Computed values

TaMoSi [P-62m] by PBEsol => mean atomic volume 15.0 A^3/atom
La3Pt2NiIn3 [P-62m] by r2SCAN => mean atomic volume 23.5 A^3/atom
Ba3MgGe2 [Ibam] by PBEsol => mean atomic volume 33.6 A^3/atom
ordered Nb5Mo0.5W0.5 [C2/m] by PBEsol => mean atomic volume 17.1 A^3/atom
ilmenite-type ZnSiO3 [R-3] by PET-MAD-S 1.6 (machine-learned potential) => mean atomic volume 8.9 A^3/atom [experiment: ZnSiO3 (C2/c): volume 11.05 Å³/atom (diffraction)]
PtPd2Ge4 [R-3m] by PET-MAD-S 1.6 (machine-learned potential) => mean atomic volume 17.5 A^3/atom
Cu3Ag3O2 [P1] by MACE-MPA-0 (machine-learned potential) => mean atomic volume 13.4 A^3/atom
Li6Ba4TaNbN8 [C2] by PBEsol => mean atomic volume 15.0 A^3/atom
ZrNiGe [P4/nmm] by SevenNet-0 (machine-learned potential) => mean atomic volume 15.9 A^3/atom
Sn3GeSSe7 [Cm] by rVV10 => mean atomic volume 25.7 A^3/atom
Sr2Zn6In [P-3m1] by HSE06 => mean atomic volume 22.0 A^3/atom
Ge4TeS3Se4 [P1] by PET-MAD-S 1.6+D3(BJ) (machine-learned potential) => mean atomic volume 27.2 A^3/atom
ScIn2GaO6 [R3] by vdW-DF => mean atomic volume 12.7 A^3/atom
YSc3BiTe3 [Amm2] by PET-MAD-S 1.6 (machine-learned potential) => mean atomic volume 26.9 A^3/atom
Au4Si [C222_1] by PBEsol => mean atomic volume 17.9 A^3/atom
ErGa [Cmcm] by r2SCAN => mean atomic volume 23.2 A^3/atom
Pb2SnMgTe4 [P-1] by HSE06 => mean atomic volume 31.8 A^3/atom
V5Au [Cmmm] by PBEsol => mean atomic volume 13.5 A^3/atom
Al3GaSe2S2 [Cm] by HSE06+D3 => mean atomic volume 25.2 A^3/atom
SrMgAgSn2 [I-4m2] by PBEsol => mean atomic volume 25.7 A^3/atom
BaTa2O6 [P-31m] by PBEsol => mean atomic volume 15.4 A^3/atom
GaAl2As3 [Cm] by PET-OMAD-S (machine-learned potential) => mean atomic volume 22.9 A^3/atom
NbFe4Pt5 [P4/mmm] by PBEsol => mean atomic volume 13.9 A^3/atom
La2Y2Sb3Bi [I4/mmm] by PBEsol => mean atomic volume 31.6 A^3/atom